First-principles data

With HSE06, we obtain for monoclinic GaAlO3 [C2/m] a calculated least direct gap of 5.18 eV and a calculated band gap with spin-orbit coupling of 5.11 eV. In experiments on GaAlO3 (alloy, R-3c), the band gap is 6.45 eV (film, XPS energy-loss onset).

With HSE06, we obtain for AlTeI [Pmmn, orthorhombic] a calculated least direct gap of 1.24 eV.

Calculations on ZnS2 [P-421m] with r2SCAN yield a calculated least direct gap of 2.43 eV.

With HSE06, we obtain for Y2GeCl2 [R-3m, rhombohedral] a calculated least direct gap of 1.03 eV.

Calculations on SrCaBe4As4 [P-3m1] with HSE06 yield a calculated least direct gap of 1.82 eV.

Calculations on thallium scandium oxide (TlScO2) [R-3m, rhombohedral] with r2SCAN+rVV10 yield a calculated least direct gap of 1.38 eV.

Calculations on Sc2Mo3O12 [Pbcn] with HSE06 yield a calculated least direct gap of 5.24 eV.

With r2SCAN, we obtain for intermetallic TiOs2Ga2 [I4/mmm, tetragonal] a calculated least direct gap of 0.91 eV.

With HSE06, we obtain for Y2CF2 [P-3m1, trigonal] a calculated least direct gap of 2.16 eV, a density of 5.14 g/cm³ and an energy above competing phases of -97 meV/atom.

Calculations on TlSn2Cl5 [I4/mcm] with r2SCAN+rVV10 yield a calculated least direct gap of 3.30 eV.

With HSE06, we obtain for bismuth zinc titanate (Bi2ZnTiO6) [I4mm, tetragonal] a calculated least direct gap of 3.70 eV.

Calculations on cubic CdO2 [Pa-3] with r2SCAN+rVV10 yield a calculated least direct gap of 1.95 eV.

With HSE06, we obtain for MoSi2N4 [P6_3/mmc, hexagonal] a calculated least direct gap of 2.60 eV.

With HSE06, we obtain for potassium sodium lutetium oxide (K4Na5Lu9O18) [P31m, trigonal] a calculated least direct gap of 5.45 eV.

Calculations on lead selenide (PbSe) [Cmcm, orthorhombic] with r2SCAN+rVV10 yield a calculated least direct gap of 1.18 eV. Experiment gives PbSe (rocksalt, Fm-3m) a smallest direct gap of 0.29 eV (300 K).

With r2SCAN, we obtain for thulium gold oxide (TmAuO2) [P6_3/mmc, hexagonal] (remark: 4f levels left out) a calculated least direct gap of 2.98 eV.

Calculations on CdAs2H6I2 [C2/m, monoclinic] with r2SCAN+rVV10 yield a calculated least direct gap of 2.77 eV.

Calculations on indium antimonate (InSbO4) [P2_12_12, orthorhombic] with HSE06 yield a calculated least direct gap of 2.44 eV.

With HSE06, we obtain for yttrium(III) sulfide (Y2S3) [Pnma, orthorhombic] a calculated least direct gap of 1.41 eV. As measured, Y2S3 (monoclinic, P21/m) has a band gap of 2.58 eV.

Calculations on SnLi2TeO6 [Pnn2, orthorhombic] with HSE06 yield a calculated least direct gap of 4.28 eV. Measurements on it find a band gap of 4.0 eV.

Calculations on γ-zinc orthophosphate with HSE06 yield a calculated least direct gap of 5.78 eV.

With HSE06, we obtain for ZrSrGe2O7 [C2, monoclinic] a calculated least direct gap of 5.81 eV.

Calculations on RaBaO2 [P4/mmm] with HSE06 yield a calculated least direct gap of 3.06 eV.

Calculations on lithium antimonate (LiSbO3) [C2/m, monoclinic] with HSE06 yield a calculated least direct gap of 4.82 eV.

With HSE06+D3, we obtain for Hg4Se3S5O28 [P1, triclinic] a calculated least direct gap of 4.02 eV, a density of 4.87 g/cm³ and an energy above competing phases of 69 meV/atom.

Calculations on zinc fluoride (ZnF2) [P-3m1, trigonal] with HSE06 yield a calculated least direct gap of 6.65 eV. Experiment gives ZnF2 (P42/mnm) a band gap of 7.0 eV.

With PBE, we obtain for lanthanum lutetium telluride (LaLuTe3) [Cmcm, orthorhombic] a calculated least direct gap of 0.56 eV.

With r2SCAN, we obtain for Sc2Ba3O5I2 [I4/mmm, tetragonal] a calculated least direct gap of 4.09 eV.

With HSE06, we obtain for copper zinc oxide (Cu2Zn2O3) [C2, monoclinic] a calculated least direct gap of 2.68 eV.

With HSE06, we obtain for rubidium iodate (RbIO3) [I-43m, cubic] a calculated least direct gap of 4.01 eV. Measurements on RbIO3 (R3m) find an optical gap of 4.0 eV (at an unstated temperature).

Calculations on Al2TeO6 [P-31m] with HSE06 yield a calculated least direct gap of 3.67 eV.

With HSE06, we obtain for lithium osmium oxide (Li4OsO6) [C2/m, monoclinic] a calculated least direct gap of 2.21 eV.